Calculated properties

TiB3N4 (No. 6) was studied in PET-MAD-S 1.6 (machine-learned potential), where its volume equals 7.8 Å³/atom.
In experiments on Mg3BN3 (P63/mmc), the volume is 12.46 Å³/atom (diffraction). Mg3BN3 (No. 123) was studied in HSE06, where its volume equals 10.6 Å³/atom.
Within r2SCAN, Na2SbO3F (No. 107) is found to have a volume of 13.0 Å³/atom.
Within SevenNet-l3i5 (machine-learned potential), Rb5NaO2Te (P4/mmm) is found to have a volume of 36.3 Å³/atom.
Within PBEsol, Y4Al3GaO12 (No. 2) is found to have a volume of 10.3 Å³/atom.
Within r2SCAN, Nb3Te (No. 223) is found to have a volume of 18.3 Å³/atom.
Within PBEsol, PtAu (No. 164) is found to have a volume of 16.0 Å³/atom.
Within rev-vdW-DF2, La2SnN (No. 166) is found to have a volume of 25.7 Å³/atom.
TaNb3AsN3 (Pmm2) was studied in r2SCAN, where its volume equals 12.5 Å³/atom.
Within HSE06, TaCo2P2 (No. 164) is found to have a volume of 12.7 Å³/atom.
Within HSE06, Ga2Al3P5 (No. 119) is found to have a volume of 20.5 Å³/atom.
In experiments on GaNbO4 (C2), the volume is 12.59 Å³/atom (diffraction). Within PET-MAD-S 1.6 (machine-learned potential), GaNbO4 (Cmcm) is found to have a volume of 12.5 Å³/atom.